First-principles data

Cs2CeBr6 in P-3m1; GGA-PBEsol; cell volume per atom 36.5 Å³ per atom
Sc2BiSb in P63/mmc, #194; r2SCAN meta-GGA; cell volume per atom 26.6 Å³ per atom
MgHgZn3Se5 in Imm2, #44; r2SCAN meta-GGA; cell volume per atom 24.7 Å³ per atom
CuSe in C2/m, #12; GGA-PBEsol; cell volume per atom 17.0 Å³ per atom; vs experiment: CuSe (P63/mmc): volume = 19.31 Å³/atom (diffraction)
TiCo2NiAl2 in Amm2, #38; EAM (force field); cell volume per atom 13.7 Å³ per atom
ordered Cd0.375Zn0.625Te in R3m, #160, external pressure of 1.5 GPa; r2SCAN meta-GGA; cell volume per atom 30.1 Å³ per atom
SrCaPd2Al4Si2 in C2, #5, (100) plane strained biaxially by +1.2%; PET-OMat-S (machine-learned potential); cell volume per atom 19.5 Å³ per atom
Ba3SiSe in Imma; r2SCAN meta-GGA; cell volume per atom 43.6 Å³ per atom
Sr4ZnCdO6 in C2/m, #12, external pressure of 2 GPa; PET-MAD-S 1.6 (machine-learned potential); cell volume per atom 15.2 Å³ per atom
ScPdGa in P-62m, #189; r2SCAN meta-GGA; cell volume per atom 17.1 Å³ per atom
LaAg3O4 in Pm-3n; AM05; cell volume per atom 14.0 Å³ per atom
In4GaAs3Sb2 in Imm2; GGA-PBEsol; cell volume per atom 23.8 Å³ per atom
Y3LuS4Te2 in P1, #1, Cm ordering; r2SCAN meta-GGA; cell volume per atom 29.8 Å³ per atom
NbAlMo6 in P4/mmm, +1.5% biaxial strain in the (001) plane; GGA-PBEsol; cell volume per atom 15.7 Å³ per atom
SnSi5 in R32, #155; GFN1-xTB (tight binding); cell volume per atom 23.2 Å³ per atom
Ag2In3Bi in Fmm2; PET-OMat-S (machine-learned potential); cell volume per atom 24.9 Å³ per atom